DFT results

Formula; Space group; Case; Functional; Remark; Result; experimental value
SrLiSn; P63/mmc; +1% biaxial strain in the (0001) plane; TPSS; doubtful; density of states N(E) averaged over approximately EF ± 0.4 eV 0.225 states/eV per atom; -
HfZrNb2O8; Pmm2; -; r2SCAN; doubtful: the average over energy may be far from the value at the Fermi level itself, and can even change the other way; density of states N(E) averaged over approximately EF ± 0.4 eV 0.479 states/eV per atom; -
MoReTa2S8; Pmm2, no. 25; -; PBE+D3(BJ); -; density of states N(E) averaged over approximately EF ± 0.4 eV 0.499 states/eV per atom; -
Ni3CoSi8; C2/m, no. 12; biaxially strained by +2% in the (100) plane, cell otherwise fixed; r2SCAN; -; density of states N(E) averaged over approximately EF ± 0.4 eV 0.190 states/eV per atom; -
Ta3ZrSi2; Pmc2_1, no. 26; (001) biaxial strain, ε = +3%; PBEsol; -; "density of states N(E) averaged over approximately EF ± 0.4 eV 0.608 states/eV per atom; strain-induced change in total energy 30.66 meV per atom; mean biaxial stress (tension positive) 9.276 GPa"; -
GeFe2O4; Fd-3m; spins ferromagnetic; r²SCAN+rVV10; -; "density of states N(E) averaged over approximately EF ± 0.4 eV 0.386 states/eV per atom; degree of spin polarisation around EF -98.55 %; maximum spin magnetic moment on a single atom 3.633 Bohr magnetons"; GeFe2O4 (Fd-3m): ordered moment 3 μB (for Fe, give or take 0.1, in a non-coplanar order with six propagation vectors, by neutron diffraction, on a single crystal)
TaHfC2; C2/m, no. 12; atomic ordering with C2/m symmetry; RPBE; -; density of states N(E) averaged over approximately EF ± 0.4 eV 0.258 states/eV per atom; -
TaSiC2; P3m1, no. 156; -; PBEsol; -; density of states N(E) averaged over approximately EF ± 0.4 eV 0.358 states/eV per atom; -
V4HfS5Se5; P3m1, no. 156; under an applied pressure of 4 GPa; optB86b-vdW; doubtful; "density of states N(E) averaged over approximately EF ± 0.4 eV 0.618 states/eV per atom; degree of spin polarisation around EF 5.37 %; maximum spin magnetic moment on a single atom 0.633 Bohr magnetons"; -
Al6Ti3Hf3C10; P-3m1, no. 164; lattice fixed to that of Hf3V3Al6C10; AM05; -; density of states N(E) averaged over approximately EF ± 0.4 eV 0.120 states/eV per atom; -
Pd4Y3; R-3, no. 148; -; LDA; -; density of states N(E) averaged over approximately EF ± 0.4 eV 0.497 states/eV per atom; -
iron distannide (FeSn2); Fmmm, no. 69; +2% [001] uniaxial strain; r2SCAN; -; "density of states N(E) averaged over approximately EF ± 0.4 eV 0.403 states/eV per atom; maximum spin magnetic moment on a single atom 2.478 Bohr magnetons"; unstrained FeSn2 (I4/mcm): ordered moment 1.7 μB (for Fe, 5 K, magnetic structure in MAGNDATA)
In6AsPO8; P23, no. 195; lattice fixed to that of Li6AsPO8; PBEsol; -; density of states N(E) averaged over approximately EF ± 0.4 eV 0.233 states/eV per atom; -
VPtS2Se2; P3m1; -; r2SCAN; -; "density of states N(E) averaged over approximately EF ± 0.4 eV 0.421 states/eV per atom; degree of spin polarisation around EF 69.80 %; maximum spin magnetic moment on a single atom 1.426 Bohr magnetons"; -
VHfS4; C2/m, no. 12; non-spin-polarized; PBE; doubtful; density of states N(E) averaged over approximately EF ± 0.4 eV 0.571 states/eV per atom; -
Sn3Ag12Sb; Pmm2, no. 25; +1.6% [001] uniaxial strain, lateral dimensions fixed; r2SCAN; -; "density of states N(E) averaged over approximately EF ± 0.4 eV 0.255 states/eV per atom; strain-induced change in total energy 1.617 meV per atom; uniaxial stress (tension positive) 1.699 GPa"; -
Ru3PbO8; C2/m, no. 12; -3% [001] uniaxial strain, lateral dimensions fixed; WC; -; density of states N(E) averaged over approximately EF ± 0.4 eV 0.563 states/eV per atom; -
ZnCd3O4; Pm-3m; -; revPBE; -; density of states N(E) averaged over approximately EF ± 0.4 eV 0.043 states/eV per atom; -
ZrHf5N6; P-6m2, no. 187; biaxially strained by -3% in the (0001) plane, cell otherwise fixed; rev-vdW-DF2; -; density of states N(E) averaged over approximately EF ± 0.4 eV 0.265 states/eV per atom; -
Nb3Co2Ni2Si5; Pmm2; -; PBE; -; density of states N(E) averaged over approximately EF ± 0.4 eV 0.416 states/eV per atom; -
Nb2TaN3; Cmcm, no. 63; ordered, space group Cmcm, 44% unlike pairs; LDA; -; density of states N(E) averaged over approximately EF ± 0.4 eV 0.201 states/eV per atom; -
Pt3Nb4P8; P-4m2, no. 115; lattice fixed to that of Nb4Ni3P8; BLYP; -; density of states N(E) averaged over approximately EF ± 0.4 eV 0.418 states/eV per atom; -
CrMo2N3; Cmc2_1, no. 36; (001) biaxial strain, ε = -1.2%; PBEsol; -; "density of states N(E) averaged over approximately EF ± 0.4 eV 0.612 states/eV per atom; strain-induced change in total energy 5.435 meV per atom; mean biaxial stress (tension positive) -8.219 GPa"; -
W3N8; Cmmm, no. 65; -; rev-vdW-DF2; -; density of states N(E) averaged over approximately EF ± 0.4 eV 0.747 states/eV per atom; -
Al3Ga3NAs5; Pm, no. 6; +1.2% [001] uniaxial strain; PBEsol; -; "density of states N(E) averaged over approximately EF ± 0.4 eV 0.038 states/eV per atom; strain-induced change in total energy 1.093 meV per atom; uniaxial stress (tension positive) 1.430 GPa"; -
ReMo2WS8; Cm, no. 8; -; optB88-vdW; -; density of states N(E) averaged over approximately EF ± 0.4 eV 0.243 states/eV per atom; -
4H-BaRuO3; P63/mmc; -; PBEsol; doubtful; density of states N(E) averaged over approximately EF ± 0.4 eV 0.599 states/eV per atom; -
monoclinic Nb6C5; -; -; PBE; -; density of states N(E) averaged over approximately EF ± 0.4 eV 0.355 states/eV per atom; -
TaPt4S10; C2/m; -3% biaxial strain in the (100) plane; vdW-DF-cx; doubtful; density of states N(E) averaged over approximately EF ± 0.4 eV 0.264 states/eV per atom; -
HfTi5N6; P-6m2; -; PBEsol; -; density of states N(E) averaged over approximately EF ± 0.4 eV 0.358 states/eV per atom; -
Hf2CN; C2/m, no. 12; atomic ordering with C2/m symmetry; PBE; -; density of states N(E) averaged over approximately EF ± 0.4 eV 0.207 states/eV per atom; -
YMn2GeC; Cmcm; spins alternating (100) planes; PBEsol; -; "density of states N(E) averaged over approximately EF ± 0.4 eV 0.796 states/eV per atom; maximum spin magnetic moment on a single atom 1.147 Bohr magnetons; E − EFM (FM-initialized reference) 44.35 meV per Mn atom"; -